DFT results

orthorhombic Br2OSr2 (Ibam), P replacing O, site fraction 1/6
functional: DSH
remark: doubtful: differences from other cells or methods may come from unequal k-meshes, smearings or other settings
largest spin moment on one atom: 0.640 μB

monoclinic Ba8NO11Sr4 (C2)
functional: r2SCAN
largest spin moment on one atom: 0.567 μB

Cd4MnSe4Te (I-4)
functional: r2SCAN
largest spin moment on one atom: 4.453 μB

trigonal Co4FeNi(11-20) (P3m1), 4.9 Å thick film
functional: HSE12
remark: doubtful: the run may have ended in a false, metastable or unconverged electronic or spin state
largest spin moment on one atom: 3.364 μB

Cl3HMn, free-standing 2D crystal
functional: TASK
largest spin moment on one atom: 4.633 μB

monoclinic Mn2Na3O6Sb (C2/m)
functional: r2SCAN
largest spin moment on one atom: 4.380 μB

trigonal HfN4Nb2V(11-20) (P3m1), 5.9 Å thick film
functional: r2SCAN
remark: doubtful: differences from other cells or methods may come from unequal k-meshes, smearings or other settings
largest spin moment on one atom: 1.048 μB

4H(b)-tantalum diselenide, Ni replacing Ta (site 2 of 2), site fraction 1/12
functional: r2SCAN+rVV10
remark: doubtful
largest spin moment on one atom: 1.069 μB

tetragonal AsNiO4 (I41md)
functional: GAM
largest spin moment on one atom: 0.826 μB

Y2NiF8 (C2/m), (001) surface, 8.6 Å film
functional: HSEsol
largest spin moment on one atom: 1.791 μB

orthorhombic O4TiV(100) (Pmma), 3.8 Å thick film
functional: r2SCAN
remark: doubtful: the result may have an error that comes from the set-up or the analysis
largest spin moment on one atom: 0.838 μB

LaCrO3 (R-3c)
functional: PBEsol
remark: not the ground state
largest spin moment on one atom: 2.682 μB
experiment: LaCrO3 (Pnma): ordered moment 2.49 μB (powder, for Cr, neutron diffraction)

monoclinic Al2Ga4N5P (Cm), neutral vacant Ga site (site 1 of 4), 36-atom supercell
functional: PBEsol+SOC
largest spin moment on one atom: 0.267 μB
largest orbital moment on one atom, in size: 0.000 μB

NiF3, (11-20) film, about 10 Å thick
functional: WC
largest spin moment on one atom: 0.983 μB

t-hafnium oxide, W replacing Hf, 25% W substitution
functional: HSE06
remark: doubtful
largest spin moment on one atom: 1.154 μB

monoclinic CrGe2LiO6(001) (C2/c), 10.2 Å thick film
functional: r2SCAN+rVV10
largest spin moment on one atom: 2.496 μB